{"formula": "ordered MgSe0.75Te0.25", "sg": "P3m1, no. 156", "case": "under uniaxial strain of +0.8% in the [1-100] direction", "xc": "PBEsol", "static dielectric constant": 7.6}
{"formula": "Ga5AlP6", "sg": "C222", "xc": "r2SCAN", "static dielectric constant": 11.1}
{"formula": "ordered AlP0.5As0.5", "sg": "Pmn2_1, no. 31", "xc": "PBEsol", "remark": "doubtful", "static dielectric constant": 11.1}
{"formula": "ordered Mg0.5Zn0.5Se", "sg": "P3m1, no. 156", "xc": "PBEsol", "static dielectric constant": 8.8}
{"formula": "Zn6S5Se", "sg": "P3m1, no. 156", "xc": "PBEsol", "static dielectric constant": 9.2}
{"formula": "ScGaO3", "sg": "Cm, no. 8", "xc": "r2SCAN", "static dielectric constant": 16.5}
{"formula": "alpha-Na2MoO4", "case": "(111) biaxial strain, ε = -1.5%", "experiment": "unstrained Na2MoO4 (α, Fd-3m): static permittivity = 4.1 (ceramic, at 13.394 GHz, sintered at 660 °C)", "xc": "PBE", "static dielectric constant": 6.4}
{"formula": "Li8SnO6", "sg": "R-3, no. 148", "xc": "PBEsol", "static dielectric constant": 11.1}
{"formula": "ScInAl2N4", "sg": "P3m1, no. 156", "case": "under an applied pressure of 3 GPa", "xc": "r2SCAN", "static dielectric constant": 10.4}
{"formula": "zircon-type ScPO4", "sg": "I41/amd", "case": "+1.5% uniaxial strain along [110], other dimensions held", "xc": "PBEsol", "static dielectric constant": 11.7}
{"formula": "Y2ScGaN4", "sg": "R-3m, no. 166", "xc": "PBE", "static dielectric constant": 64.7}
{"formula": "W3S5Se", "sg": "Cm, no. 8", "case": "(001) biaxial strain, ε = +3%", "xc": "r²SCAN+D3(BJ)-ATM", "remark": "doubtful", "static dielectric constant": 11.5}
{"formula": "Be3CdS3Se", "sg": "R3m", "xc": "r2SCAN", "static dielectric constant": 8.7}
{"formula": "wurtzite AlN", "sg": "P63mc", "case": "+1.6% biaxial strain in the (10-10) plane", "experiment": "unstrained AlN (2H, P63mc): static permittivity = 8.5", "xc": "PBEsol", "static dielectric constant": 8.8}
{"formula": "HfGeO4", "sg": "I-4m2, no. 119", "case": "with the lattice vectors of HfSiO4", "xc": "LDA", "static dielectric constant": 10.3}
{"formula": "rutile ZnF2", "xc": "PBE", "static dielectric constant": 8.3}
{"formula": "cubic BaZrO3", "sg": "Pm-3m, no. 221", "case": "(110) biaxial strain, ε = +0.8%", "experiment": "unstrained BaZrO3 (cubic perovskite, Pm-3m): static permittivity = 43", "xc": "PBE", "static dielectric constant": 76.2}
{"formula": "anatase-type SnO2", "sg": "I4_1/amd, no. 141", "case": "-4.5% biaxial strain parallel to (100), zero out-of-plane strain", "experiment": "unstrained SnO2 (cassiterite, P42/mnm): static permittivity = 14 (natural mineral, dielectric-liquid separation method)", "xc": "PBEsol", "static dielectric constant": 9.2}
{"formula": "cubic double perovskite Ba2YNbO6", "case": "(110) biaxial strain, ε = -1.5%", "experiment": "unstrained Ba2YNbO6 (Fm-3m): static permittivity = 33 (at 1 MHz)", "xc": "PBE", "remark": "doubtful", "static dielectric constant": 74.5}
{"formula": "fluorite CdF2", "sg": "Fm-3m", "case": "+2% biaxial strain in the (111) plane, other dimensions held", "experiment": "unstrained CdF2 (cubic fluorite, Fm-3m): static permittivity = 8 (radio-frequency impedance)", "xc": "PBE", "static dielectric constant": 10.9}
{"formula": "ordered Ge0.5Si0.5O2", "sg": "Cmmm, no. 65", "xc": "PBE", "static dielectric constant": 13.4}
{"formula": "HfSiC2", "sg": "R3m, no. 160", "case": "+2.25% biaxial strain parallel to (0001), zero out-of-plane strain", "xc": "PBE", "static dielectric constant": 16.6}
{"formula": "Na2Be3S4", "sg": "P-6m2, no. 187", "case": "(0001) biaxial strain, ε = +1.2%", "xc": "PBEsol", "static dielectric constant": 6.7}
{"formula": "HfSnO4", "sg": "P2_1/c, no. 14", "xc": "PBEsol", "static dielectric constant": 18.5}
{"formula": "ordered Ge0.25Si0.75C", "sg": "P3m1, no. 156", "case": "(0001) biaxial strain, ε = -1.5%", "xc": "PBEsol", "static dielectric constant": 10.6}
{"formula": "HfZrN2F2", "sg": "P-4m2, no. 115", "case": "under uniaxial strain of +3% in the [110] direction", "xc": "PBEsol", "static dielectric constant": 35.2}
{"formula": "CdCl2", "sg": "Fm-3m", "xc": "PBE+D3(BJ)", "static dielectric constant": 19.2}
{"formula": "GaP", "sg": "P63mc", "case": "at 10 GPa", "experiment": "GaP (zincblende, F-43m) at ambient pressure: static permittivity = 11.1 (300 K)", "xc": "LDA", "static dielectric constant": 11.3}
{"formula": "ferroelectric LiNbO3", "case": "-1.5% biaxial strain parallel to (10-10), zero out-of-plane strain", "experiment": "unstrained LiNbO3 (R3c): static permittivity = 28 (single crystal, 298 K, component along modulating field)", "xc": "PBEsol", "static dielectric constant": 37.6}
{"formula": "zabuyelite (Li2CO3)", "sg": "C2/c", "case": "+1.6% biaxial strain in the (001) plane", "experiment": "unstrained Li2CO3 (C2/c): static permittivity = 4.9 (291 K, at 200 kHz)", "xc": "PBEsol", "static dielectric constant": 5.7}
{"formula": "quartz (SiO2)", "sg": "P3_221, no. 154", "case": "under uniaxial strain of +3% in the [1-100] direction", "experiment": "unstrained SiO2 (quartz, P3121): static permittivity = 4.34", "xc": "PBEsol", "static dielectric constant": 4.6}
{"formula": "KSrCO3F", "sg": "P-6m2, no. 187", "case": "ε = +4.5% along [0001], all other strain components zero", "xc": "PBEsol", "static dielectric constant": 14.1}